Computed values

compound; symmetry; case; method; remark; heat of formation [eV per atom]; observed
ordered Zr0.5Ti0.5Si; P21/m, monoclinic; -; PBEsol; -; -0.9; -
MoN; P63/mmc, hexagonal; -; PET-OMAD-S (machine-learned potential); doubtful: it includes the strain energy of another functional's geometry; -0.6; MoN (phase not stated): formation enthalpy -70 kJ/mol, or -0.363 eV/atom
chalcopyrite ZnGeAs2; -; -; PBE+rVV10L; -; -0.1; formation enthalpy -73.2 kJ/mol
NiPt3Si4; Pm, monoclinic; -; SevenNet-0 (machine-learned potential); -; -0.6; -
alpha-Si3N4; -; -; PET-MAD-S 1.6 (machine-learned potential); -; -1.3; formation enthalpy -828.7 kJ/mol (powder, 298.15 K, fluorine combustion calorimetry)
HfZr2N3; P-3m1, trigonal; -; PBE+rVV10L; doubtful: it includes the strain energy of another functional's geometry; -1.9; -
Ti3Co2Al2; C2/m, monoclinic; -; PBE; doubtful: it includes the strain energy of another functional's geometry; -0.3; -
LiHTaNbO6; R3; -; PBEsol; -; -2.3; -
SrTi2GeO6; P4/mmm, tetragonal; -; MACE-MPA-0 (machine-learned potential); -; -2.7; -
SnWO5; Pm, monoclinic; -; revTPSS; doubtful: it includes the strain energy of another functional's geometry; -1.7; -
Cu4GeSiO8; P3m1, trigonal; -; SevenNet-l3i5 (machine-learned potential); -; -1.1; -
SnZrS4; -; 2D sheet; revPBE; doubtful: it includes the strain energy of another functional's geometry; -0.9; -
NbN; P63mc, hexagonal; -; SCAN; doubtful: it includes the strain energy of another functional's geometry; -0.9; NbN (hexagonal): formation enthalpy -56.8 kcal/mol
Fe2PS5; Imma, orthorhombic; -; PBEsol; -; -0.2; -
SnMoSSe3; P3m1; -; PET-OMAD-S (machine-learned potential); doubtful: it includes the strain energy of another functional's geometry; -0.3; -
ordered In0.75Al0.25N; Pm, monoclinic; -; revPBE; doubtful: it includes the strain energy of another functional's geometry; -0.1; -
C49 ZrSi2; -; -; PET-OMat-S (machine-learned potential); -; -0.6; formation enthalpy -159 kJ/mol (C49, 298 K)
WO3; P-421m; -; revTPSS; doubtful: it includes the strain energy of another functional's geometry; -2.0; WO3 (monoclinic, P21/c): formation enthalpy -842.7 kJ/mol (298 K)
Ba2MnMoO6; I4/mmm, tetragonal; -; r²SCAN; not the ground state; -2.7; -
ordered In1.5Al0.5O3; Cm, monoclinic; -; PBEsol; -; -1.9; -
AgSn; R-3m, rhombohedral; -; PBE; doubtful: it includes the strain energy of another functional's geometry; 0.1; -
MnPtAgGe; F-43m; -; PBE; doubtful: it includes the strain energy of another functional's geometry; -0.1; -
ordered Hf0.6Zr0.4N; R-3m, rhombohedral; -; PBEsol; -; -2.0; -
NbZrCrN3; I4mm, tetragonal; -; r²SCAN; doubtful: it includes the strain energy of another functional's geometry; -1.2; -
FePd; Pm-3m, cubic; -; r2SCAN+rVV10; "not the ground state; doubtful: it includes the strain energy of another functional's geometry"; 0.0; -
ordered Ge2.5Sn0.5N4; I-4, tetragonal; -; PBE; -; 0.1; -
HfNbO4; I-4m2, tetragonal; -; SevenNet-l3i5 (machine-learned potential); -; -2.9; -
SnHfO4; Cmmm, orthorhombic; -; MACE-MPA-0+D3(BJ) (machine-learned potential); -; -2.8; -
Sr3Co6Ge4P2; Immm, orthorhombic; -; PBE; -; -0.6; -
Mg4TiSiO8; F-43m, cubic; -; PBEsol; -; -2.9; -
Al3As2Sb; Imm2; -; LDA; doubtful: it includes the strain energy of another functional's geometry; -0.4; -
ordered Mg0.75Zn0.25Se; R-3m, rhombohedral; -; rev-vdW-DF2; -; -1.0; -